Relaxed structures from a DFT study of interstitial Mg in BN (F-43m); neutral

They can include metastable forms, forms that only their symmetry keeps from distorting, and reference structures, such as a clean host or a free molecule. Many lattices were held, and may come from another functional.

A supercell with the defect (32 B, 1 Mg and 32 N atoms), relaxed in r2SCAN:
65
Lattice="0 7.2267 0 -7.2267 0 0 0 0 7.2267" pbc="T T T"
B -3.566 0.032 0.03
B -1.799 1.827 0.021
B -7.225 3.619 0.006
B -3.57 3.654 0.008
B -0.112 7.136 0.076
B -5.213 1.96 0.153
N -6.304 0.909 0.929
N -2.665 0.909 0.946
N -0.887 2.711 0.904
N -6.315 4.507 0.9
N -2.695 4.531 0.906
N -4.513 6.329 0.892
N -0.94 6.294 0.92
N -4.449 2.796 0.99
B -1.82 0.003 1.83
B -7.225 1.813 1.813
B -3.57 1.814 1.848
B -1.803 3.616 1.81
B -3.63 5.412 1.828
B 0 5.395 1.786
B -5.412 7.202 1.802
B -5.392 3.662 1.855
N -6.374 6.322 2.616
N -4.505 0.896 2.712
N -0.925 0.907 2.694
N -6.315 2.707 2.7
N -2.695 2.712 2.725
N -4.492 4.505 2.699
N -0.904 4.507 2.7
N -2.709 6.325 2.707
B -0.042 7.189 3.549
B -5.405 1.805 3.589
B -1.824 1.804 3.602
B -3.63 3.635 3.605
B 0 3.593 3.588
B -1.83 5.411 3.605
B -3.592 7.225 3.625
B -5.646 5.566 3.759
N -6.383 0.893 4.392
N -2.696 0.919 4.523
N -4.513 2.698 4.522
N -0.94 2.726 4.488
N -6.374 4.423 4.516
N -2.709 4.514 4.518
N -4.386 6.316 4.51
N -0.948 6.303 4.497
B -5.755 6.684 4.878
B -0.112 1.883 5.33
B -5.412 3.609 5.395
B -1.82 3.637 5.423
B -3.592 5.432 5.418
B -0.042 5.355 5.383
B -1.828 7.207 5.401
B -3.566 1.836 5.453
Mg -6.012 0.785 6.205
N -0.907 0.897 6.318
N -6.304 2.735 6.33
N -2.665 2.752 6.329
N -4.505 4.519 6.316
N -0.925 4.5 6.327
N -6.383 6.198 6.313
N -2.696 6.33 6.339
N -4.294 1.08 6.5
B -5.405 5.396 7.225
B -1.824 5.409 7.225

A supercell with the defect (108 B, 1 Mg and 108 N atoms), relaxed in r2SCAN:
217
Lattice="0 10.84 0 -10.84 0 0 0 0 10.84" pbc="T T T"
B -7.165 0.039 0.038
B -5.392 1.826 0.019
B -1.818 1.816 0.009
B -3.608 3.624 0.005
B 0.001 3.626 0.01
B -7.17 3.668 0.011
B -9.029 5.424 0.002
B -5.406 5.438 0.001
B -1.811 5.42 0
B -5.415 9.039 0.003
B -3.617 10.838 0.002
B -0.117 10.741 0.07
B -8.812 1.969 0.162
N -9.918 0.907 0.939
N -2.708 0.904 0.906
N -4.498 2.723 0.916
N -0.897 2.708 0.901
N -9.931 4.521 0.912
N -6.297 4.545 0.916
N -2.705 4.518 0.906
N -8.126 6.325 0.903
N -4.512 6.328 0.905
N -0.907 6.316 0.904
N -9.94 8.118 0.905
N -6.322 8.132 0.901
N -2.721 8.119 0.906
N -8.127 9.945 0.897
N -4.508 9.936 0.911
N -0.943 9.902 0.93
N -6.263 0.917 0.962
N -8.056 2.815 1.008
B -5.395 0.004 1.832
B -3.608 1.812 1.818
B 0.001 1.817 1.819
B -5.401 3.626 1.82
B -1.805 3.617 1.811
B -7.216 5.437 1.816
B -3.61 5.424 1.809
B 0.001 5.422 1.81
B -9.031 7.221 1.809
B -5.418 7.231 1.807
B -1.81 7.219 1.806
B -10.837 9.008 1.822
B -7.223 9.033 1.805
B -3.619 9.029 1.808
B -9.015 10.827 1.824
B -1.83 10.839 1.826
B -7.17 1.818 1.861
B -9.021 3.662 1.855
N -8.117 0.907 2.718
N -4.501 0.905 2.726
N -0.907 0.903 2.706
N -9.931 2.718 2.715
N -6.297 2.722 2.739
N -2.705 2.712 2.711
N -8.121 4.539 2.733
N -4.508 4.522 2.715
N -0.902 4.515 2.708
N -9.936 6.318 2.708
N -6.317 6.328 2.711
N -2.709 6.32 2.708
N -8.128 8.128 2.705
N -4.516 8.128 2.707
N -0.907 8.119 2.707
N -9.937 9.93 2.708
N -6.318 9.935 2.712
N -2.72 9.933 2.71
B -9.029 1.809 3.618
B -5.406 1.808 3.631
B -1.811 1.807 3.613
B -7.216 3.623 3.63
B -3.61 3.616 3.617
B 0.001 3.617 3.615
B -9.025 5.429 3.622
B -5.416 5.424 3.617
B -1.806 5.418 3.612
B -10.837 7.216 3.611
B -7.222 7.226 3.616
B -3.616 7.223 3.61
B -9.031 9.022 3.616
B -5.422 9.027 3.614
B -1.818 9.026 3.606
B -7.22 10.83 3.623
B -3.618 10.837 3.618
B -0.006 10.834 3.609
N -9.942 0.906 4.504
N -6.319 0.9 4.52
N -2.72 0.902 4.507
N -8.126 2.71 4.519
N -4.512 2.711 4.522
N -0.907 2.711 4.509
N -9.936 4.514 4.512
N -6.317 4.517 4.521
N -2.709 4.515 4.514
N -8.127 6.313 4.506
N -4.515 6.32 4.513
N -0.906 6.315 4.509
N -9.94 8.114 4.499
N -6.314 8.126 4.506
N -2.717 8.122 4.508
N -8.131 9.929 4.511
N -4.52 9.933 4.512
N -0.925 9.928 4.49
B -7.224 1.799 5.423
B -3.62 1.805 5.416
B -0.011 1.804 5.405
B -9.031 3.616 5.414
B -5.418 3.614 5.424
B -1.81 3.613 5.412
B -10.837 5.418 5.409
B -7.222 5.423 5.419
B -3.616 5.417 5.417
B -9.012 7.229 5.423
B -5.424 7.223 5.416
B -1.814 7.217 5.411
B -7.243 9.005 5.434
B -3.625 9.025 5.411
B -0.015 9.012 5.375
B -9.045 10.82 5.397
B -5.422 10.83 5.421
B -1.832 10.833 5.395
N -10.001 9.934 6.222
N -8.132 0.892 6.32
N -4.518 0.903 6.321
N -0.951 0.905 6.285
N -9.94 2.711 6.311
N -6.322 2.708 6.325
N -2.721 2.712 6.313
N -8.128 4.512 6.321
N -4.516 4.513 6.322
N -0.907 4.514 6.312
N -9.94 6.305 6.308
N -6.314 6.312 6.32
N -2.717 6.314 6.316
N -8.103 8.079 6.273
N -4.521 8.123 6.317
N -0.919 8.111 6.304
N -6.314 9.934 6.318
N -2.728 9.927 6.306
B -0.06 10.798 7.145
B -9.026 1.802 7.196
B -5.416 1.81 7.232
B -1.842 1.8 7.19
B -10.837 3.629 7.201
B -7.223 3.611 7.226
B -3.619 3.615 7.222
B -9.031 5.423 7.215
B -5.422 5.421 7.22
B -1.818 5.413 7.219
B -7.243 7.24 7.199
B -3.625 7.218 7.218
B -0.014 7.182 7.206
B -5.426 9.029 7.222
B -1.838 9.011 7.204
B -7.203 10.837 7.233
B -3.626 10.832 7.216
B -9.279 9.178 7.37
N -10.012 0.892 8.002
N -6.303 0.922 8.142
N -2.72 0.902 8.121
N -8.127 2.703 8.139
N -4.508 2.718 8.13
N -0.943 2.737 8.096
N -9.937 4.515 8.123
N -6.318 4.519 8.128
N -2.72 4.517 8.126
N -8.13 6.317 8.122
N -4.52 6.319 8.126
N -0.925 6.297 8.122
N -10 8.028 8.127
N -6.314 8.125 8.128
N -2.728 8.113 8.121
N -8.008 9.92 8.114
N -4.517 9.935 8.129
N -0.964 9.908 8.101
B -9.378 10.296 8.488
B -0.117 1.877 8.934
B -5.415 0.005 9.039
B -3.617 1.809 9.031
B -9.015 3.631 9.02
B -5.395 3.638 9.037
B -1.83 3.633 9.032
B -7.22 5.43 9.023
B -3.618 5.425 9.031
B -0.005 5.416 9.027
B -9.044 7.204 9.013
B -5.422 7.228 9.023
B -1.831 7.202 9.026
B -7.203 9.039 9.03
B -3.626 9.023 9.025
B -0.06 8.952 8.992
B -1.841 10.809 9.002
B -7.165 1.844 9.072
Mg -9.615 0.788 9.821
N -4.507 0.911 9.944
N -0.918 0.891 9.925
N -9.917 2.745 9.941
N -2.708 2.712 9.937
N -6.263 2.769 9.95
N -8.117 4.525 9.94
N -4.501 4.532 9.939
N -0.906 4.513 9.936
N -9.941 6.31 9.939
N -6.319 6.327 9.934
N -2.72 6.313 9.936
N -8.131 8.126 9.926
N -4.518 8.128 9.936
N -0.951 8.091 9.939
N -10.012 9.808 9.926
N -2.72 9.928 9.935
N -6.303 9.948 9.956
N -7.897 1.094 10.128
B -7.224 7.229 10.832
B -3.62 7.223 10.838
B -0.011 7.211 10.837
B -9.025 9.003 10.835
B -1.842 8.997 10.833

A supercell with the defect (32 B, 1 Mg and 32 N atoms), relaxed in HSE06 with r2SCAN's correction to the forces for the k-mesh:
65
Lattice="0 7.1949 0 -7.1949 0 0 0 0 7.1949" pbc="T T T"
B -3.55 0.027 0.026
B -1.794 1.814 0.013
B -3.558 3.633 0.002
B -0.002 3.599 0
B -5.201 1.949 0.148
B -0.11 7.103 0.066
N -6.28 0.901 0.919
N -2.657 0.899 0.938
N -0.889 2.693 0.896
N -6.292 4.48 0.891
N -2.689 4.506 0.898
N -4.497 6.295 0.882
N -0.941 6.26 0.912
N -4.434 2.781 0.984
B -3.558 1.803 1.832
B -0.002 1.8 1.799
B -5.373 3.641 1.841
B -1.799 3.596 1.795
B -3.616 5.384 1.812
B -0.004 5.367 1.771
B -5.39 7.167 1.788
B -1.813 7.192 1.816
N -6.348 6.288 2.6
N -4.49 0.886 2.695
N -0.925 0.896 2.677
N -6.292 2.688 2.683
N -2.689 2.695 2.709
N -4.48 4.481 2.685
N -0.905 4.481 2.684
N -2.703 6.291 2.691
B -0.045 7.15 3.527
B -5.385 1.793 3.567
B -1.818 1.792 3.58
B -3.616 3.613 3.584
B -0.004 3.572 3.566
B -1.825 5.382 3.582
B -3.58 7.19 3.602
B -5.613 5.532 3.731
N -6.363 0.883 4.368
N -2.69 0.908 4.499
N -4.497 2.679 4.498
N -0.941 2.709 4.463
N -6.348 4.397 4.491
N -2.703 4.488 4.494
N -4.38 6.279 4.482
N -0.949 6.269 4.472
B -5.743 6.652 4.852
B -0.11 1.867 5.302
B -0.045 5.327 5.35
B -3.55 1.827 5.421
B -5.39 3.588 5.367
B -1.813 3.616 5.391
B -3.58 5.403 5.389
B -1.822 7.172 5.371
Mg -5.977 0.774 6.171
N -0.907 0.887 6.285
N -6.28 2.715 6.299
N -2.657 2.735 6.297
N -4.49 4.492 6.285
N -0.925 4.474 6.294
N -6.363 6.164 6.281
N -2.69 6.296 6.306
N -4.274 1.074 6.472
B -5.385 5.367 7.188
B -1.818 5.381 7.186

A supercell with the defect (32 B, 1 Mg and 32 N atoms), relaxed in PBEsol with r2SCAN's correction to the forces for the k-mesh:
65
Lattice="0 7.2134 0 -7.2134 0 0 0 0 7.2134" pbc="T T T"
B -3.558 0.028 0.027
B -1.799 1.819 0.014
B -3.568 3.643 0.003
B -0.003 3.609 0
B -0.109 7.121 0.069
B -5.217 1.958 0.153
N -6.297 0.905 0.922
N -2.664 0.903 0.942
N -0.892 2.701 0.9
N -6.31 4.492 0.894
N -2.699 4.519 0.904
N -4.508 6.313 0.885
N -0.945 6.276 0.916
N -4.445 2.793 0.992
B -3.568 1.808 1.838
B -0.004 1.805 1.804
B -5.394 3.65 1.844
B -1.804 3.606 1.801
B -3.625 5.404 1.815
B -0.005 5.381 1.774
B -5.405 7.187 1.79
B -1.817 7.211 1.821
N -6.359 6.3 2.604
N -4.502 0.89 2.702
N -0.927 0.897 2.686
N -6.31 2.695 2.691
N -2.699 2.705 2.718
N -4.505 4.504 2.703
N -0.908 4.493 2.692
N -2.711 6.308 2.699
B -0.039 7.161 3.54
B -5.4 1.799 3.577
B -1.823 1.796 3.59
B -3.625 3.621 3.599
B -0.005 3.58 3.576
B -1.831 5.397 3.591
B -3.589 7.21 3.612
B -5.587 5.512 3.706
N -6.379 0.884 4.377
N -2.698 0.91 4.512
N -4.509 2.686 4.511
N -0.945 2.717 4.475
N -6.359 4.406 4.499
N -2.711 4.5 4.507
N -4.396 6.29 4.49
N -0.953 6.284 4.482
B -5.765 6.663 4.858
B -0.11 1.873 5.316
B -3.559 1.832 5.436
B -5.405 3.596 5.381
B -1.817 3.627 5.406
B -0.039 5.346 5.355
B -3.59 5.417 5.404
B -1.827 7.19 5.384
Mg -5.988 0.775 6.184
N -0.91 0.889 6.302
N -6.297 2.723 6.318
N -2.663 2.743 6.315
N -4.502 4.503 6.302
N -0.927 4.487 6.309
N -6.378 6.179 6.297
N -2.698 6.313 6.322
N -4.282 1.08 6.492
B -5.4 5.383 7.207
B -1.823 5.396 7.204
